DFT results

DFT-PBE predicts that Ga at the Si position (Ga_Si) (site 2 of 4) in monoclinic PtPdSi2 (Cc, monoclinic) (6.25% Ga doping) has a length of lattice vector a of 7.106 Å, a lattice constant b of 12.19 Å, a c-axis length of 5.633 Å, a doped-site bond distance d_avg, averaged over the 8 nearest neighbours of 2.664 Å and an atomic volume change ΔΩ/Ω0 of 0.328 %.
PBE+D3(BJ) predicts that 3R-NbS2 has a length of lattice vector a of 3.299 Å, a c-axis length of 17.64 Å, a crystallographic density Dx of 4.703 g/cm3, an average nearest-neighbor distance of 2.465 Å and a mean interlayer d-spacing of 5.882 Å. Measurements on it find a = 3.33, c = 17.81 Å (3R) and a density of 4.4 g/cm³ (rhombohedral, 298 K).
DFT-PBEsol gives spinel ZnAl2Se4 a length of lattice vector a of 10.55 Å, a crystallographic density Dx of 4.924 g/cm3, an average nearest-neighbor distance of 2.475 Å and an average distance from Zn to its 4 nearest neighbors of 2.445 Å. In the lab, ZnAl2Se4 (Fd-3m) shows a = 10.61 Å (spinel, high-pressure phase, made at 4.5 GPa and 400 C) and a density of 4.84 g/cm³ (spinel, high-pressure phase, made at 4.5 GPa and 400 C, X-ray density).
r2SCAN+D3(BJ) predicts that TlGaSeTe (R3m) has a length of lattice vector a of 4.096 Å and a c-axis length of 25.00 Å.
DFT-PBE gives Si substituting for P in InGaPSb (P3m1) (under +2% of biaxial strain in the (0001) plane (on the ordered crystal's own axes), 25% Si) a length of lattice vector a of 4.359 Å, a c-axis length of 7.190 Å, a doped-site bond distance d_avg, averaged over the 4 nearest neighbours of 2.561 Å and an atomic volume change ΔΩ/Ω0 of 1.198 %.
DFT-r2SCAN gives cubic MgO2 (Pa-3, cubic) a length of lattice vector a of 4.826 Å. Experiment gives MgO2 (Pa-3) a = 4.839 Å (nanostructure, powder XRD matched to a JCPDF card).
PBE+D3(BJ) gives monoclinic BiSb3Te6 (Pm, monoclinic) a length of lattice vector a of 7.456 Å, a lattice constant b of 4.299 Å, a c-axis length of 10.31 Å, a crystallographic density Dx of 6.932 g/cm3, an average nearest-neighbor distance of 3.030 Å and an angle β between the conventional lattice vectors a and c of 103.9 °.
DFT-PBEsol predicts that Sb at the Se position (Sb_Se) in trigonal Mg2Zn2S3Se (P3m1, trigonal) (biaxially strained by +1.6% in the ordered crystal's own (0001) plane, 1 out of 4) has a length of lattice vector a of 4.007 Å, a c-axis length of 12.87 Å, a doped-site bond distance d_avg, averaged over the 4 nearest neighbours of 2.572 Å and an atomic volume change ΔΩ/Ω0 of 1.311 %.
DFT-PBE gives Ge at the Al position (Ge_Al) in trigonal HfNbAlC (P-3m1, trigonal) (1/8 substitution) a length of lattice vector a of 3.203 Å, a c-axis length of 14.04 Å, a doped-site bond distance d_avg, averaged over the 12 nearest neighbours of 3.054 Å and an atomic volume change ΔΩ/Ω0 of -0.540 %.
DFT-PBEsol predicts that Ga at the C position (Ga_C) (site 2 of 4) in monoclinic SnGe7C4 (Cm, monoclinic) (8.33% Ga doping) has a length of lattice vector a of 13.56 Å, a lattice constant b of 3.497 Å, a c-axis length of 8.661 Å, a doped-site bond distance d_avg, averaged over the 4 nearest neighbours of 2.340 Å and an atomic volume change ΔΩ/Ω0 of 3.167 %.
DFT-PBEsol predicts that orthorhombic RuPtO4 (Cmmm, orthorhombic) has a length of lattice vector a of 6.361 Å, a lattice constant b of 6.366 Å and a c-axis length of 3.136 Å.
DFT-PBEsol predicts that Ga at the Cd position (Ga_Cd) in rhombohedral CdCoO2 (R-3m, rhombohedral) (25% Ga doping) has a length of lattice vector a of 3.104 Å, a c-axis length of 15.36 Å, a doped-site bond distance d_avg, averaged over the 6 nearest neighbours of 2.071 Å and an atomic volume change ΔΩ/Ω0 of -2.300 %.